Calculated properties

| crystal | symmetry | system | theory | remark | result | experimental value |
|---|---|---|---|---|---|---|
| SrIr2Sn2 | P4/nmm | gap: HSE06 | Meep, on r²SCAN+rVV10 | - | mask's difference in best focus between two pitches 5.6 nm; contrast of the mask's dense lines 97.9 % | - |
| ZrOTe | P4/nmm | - | r²SCAN+rVV10 | - | net moment 0.00 μB/atom | - |
| Na2Zn2Si2O7(0 1 1) slab | Ama2 | - | r2SCAN meta-GGA | perhaps lowered by a distortion | surface energy 0.87 J/m2 | - |
| Mo7Tc | Im-3m | - | anisotropic Eliashberg theory in r²SCAN | - | superconducting temperature by anisotropic Eliashberg theory in r2SCAN 8.3 K | - |
| Sr3MgO | Pm-3m | - | r2SCAN meta-GGA | - | energy of formation -1.15 eV/atom | - |
| ZrFeSi | Pnma | - | r2SCAN meta-GGA | - | shear modulus 97 GPa; Young's modulus 240 GPa | - |
| CsSmO2 | P6_3/mmc | - | PBEsol, with HSE06's band energies | - | weighted electron mobility, the mobility times the density-of-states mass to the power 3/2 55 cm²/(V s); electron mobility along c, where the crystal is tetragonal, trigonal or hexagonal 31 cm²/(V s) | - |
| Rb3MgH5 | I4/mcm | - | r²SCAN with independent particles and HSE06's gap | - | Abbe number 22.2; spread of the onset of absorption between polarisations 0.00 eV; electronic permittivity by independent particles 2.64; limiting solar efficiency of a film 500 nm thick 0.0 %; absorption coefficient at 589 nm 0.00 per μm | - |
| MoBe(1 5 0) slab | Cmcm | - | r2SCAN meta-GGA | - | surface energy 3.50 J/m2 | - |
| Ni6GaSi | Fm-3m | double counting: fixed, bands: r2scan, kelvin: 600 | r²SCAN+DMFT at 600 K with a fixed double counting | - | resistivity's change with a tenth of the assumed scattering rate 79 % | - |
| PbNi2InO6 | R3 | - | r²SCAN, from the Fermi surface | - | mean plasma frequency 2.10 eV | - |
| MgCrTi(PO4)3 | R3c | - | r²SCAN+U | - | shear modulus 71 GPa; Young's modulus 182 GPa | - |
| Zr2Ir2In | P4/mbm | - | r²SCAN, from the Fermi surface | - | mean plasma frequency 4.26 eV | - |
| AgIn5Te8 | P-42m | - | HSE06 hybrid DFT | - | least vertical distance from the electrons' band to the next, near its edge, in HSE06, up to 5 eV 0.06 eV | - |
| CuMg2InSe4 | I-42m | temperature: 600, bands: hse06, carriers: holes, doping: 19 | perturbation theory (r²SCAN) | - | electronic permittivity, as AMSET was given it 6.4 | - |
| ordered W0.25Mo0.75 | Pm-3n | - | r2SCAN meta-GGA | - | bulk modulus 279 GPa | - |
| HgZn2Se3 | Imm2 | - | r2SCAN meta-GGA | - | shear modulus 23 GPa; Young's modulus 62 GPa | - |
| Sc3MoN4 | I-43m | - | HSE06 hybrid DFT | - | energy of formation -1.70 eV/atom | - |
| Gd3GaO | Pm-3m | - | Boltzmann equation in r²SCAN | - | share of the lattice thermal conductivity that is tunnelling between modes at 300 K by the Boltzmann equation in r2SCAN 2.17 %; mean width of the phonons, as a share of their frequency, in r2SCAN at 300 K 1.7 % | - |
| Zr2Ni2In | P4/mbm | - | Meep, on r²SCAN | - | wire-grid extinction ratio at 365 nm 31.0 dB; wire-grid transmittance at 365 nm 67 % | - |
| cubic CdS | F-43m | - | r²SCANh | - | electronic permittivity 5.21; lowest optical vibration at Γ 230 cm⁻¹; highest vibration at Γ, with the longitudinal shift 298 cm⁻¹ | electronic permittivity = 5.27 (zincblende) |
| CaGeN2 | I-42d | - | HSE06 hybrid DFT | - | calculated least direct gap 4.09 eV; calculated band gap with spin-orbit coupling 4.09 eV; density 4.44 g/cm³; energy above competing phases 9 meV/atom | - |
| KMgAs | P4/nmm | temperature: 300, mass of: K, mass: 133.0 | Boltzmann equation in r²SCAN, with K's mass set to 133 | - | mean lattice thermal conductivity at 300 K by the Boltzmann equation in r2SCAN, with one element's mass changed 2.71 W/(m K); lattice thermal conductivity in its best direction at 300 K by the Boltzmann equation in r2SCAN, with one element's mass changed 3.44 W/(m K); lattice thermal conductivity in its worst direction at 300 K by the Boltzmann equation in r2SCAN, with one element's mass changed 1.25 W/(m K); ratio of the best direction's lattice thermal conductivity to the worst's at 300 K by the Boltzmann equation in r2SCAN, with one element's mass changed 2.76; mean lattice thermal conductivity with one isotope of each element at 300 K by the Boltzmann equation in r2SCAN, with one element's mass changed 2.77 W/(m K); mean width of the phonons, as a share of their frequency, at 300 K by the Boltzmann equation in r2SCAN, with one element's mass changed 2.03 % | - |
| CaAl2O4 | P21/m | - | HSE06, without spin-orbit coupling | - | calculated band gap in the photodiode 6.89 eV | - |
| ZnTiN2 | Pna2_1 | - | HSE06+D3 | - | energy of formation -0.99 eV/atom | - |
| Tb2FeCo2 | Cmce | double counting: fixed, bands: r2scan, kelvin: 600, wavelength: 5000 | r²SCAN+DMFT at 600 K with a fixed double counting | 4f levels left out | paramagnet's gap in DMFT's optics 0.0 eV; reflectance at 5000 nm by DMFT 82 %; absorption coefficient at 5000 nm by DMFT 26.5 per μm; weight of the conductivity under 0.5 eV by DMFT, as a share of the bands' 97 %; solar absorptance of a flat surface by DMFT 37.2 %; daylight transmittance of a metal's 10 nm film by DMFT 19 % | - |
| 1:2 ordered perovskite Ba3MgTa2O9 | - | - | r2SCAN meta-GGA | - | static permittivity 27.9 | static permittivity = 25 (polycrystal, microwave permittivity) |
| HoPt4 | Cmmm | - | r2SCAN meta-GGA | - | resistivity at 300 K of a square wire 8 nm wide in r2SCAN 33.8 μΩ cm | - |
| CaIrSn2 | Cmcm | - | r2SCAN meta-GGA | - | depth of absorption at 30.4 nm by TDDFT 15.5 nm; depth of absorption at 58.4 nm by TDDFT 30.5 nm; reflectance at 30.4 nm by TDDFT 0.94 %; reflectance at 58.4 nm by TDDFT 1.1 % | - |
| Na4MgIn(PO4)3 | R3c | - | HSE06 hybrid DFT | - | electronic permittivity 2.47; lowest optical vibration at Γ 78 cm⁻¹; highest vibration at Γ, with the longitudinal shift 1218 cm⁻¹ | - |
| V2SiO5 | P-1 | temperature: 300 | Boltzmann equation in r²SCAN | without scattering by spins | mean lattice thermal conductivity in r2SCAN at 300 K 13.31 W/(m K); lattice thermal conductivity in its worst direction at 300 K by the Boltzmann equation in r2SCAN 12.14 W/(m K); ratio of the best direction's lattice thermal conductivity to the worst's at 300 K by the Boltzmann equation in r2SCAN 1.21 | - |
| A15 V3Co | - | - | Meep, on r²SCAN | - | wire-grid extinction ratio at 365 nm 33.8 dB; wire-grid transmittance at 365 nm 67 % | - |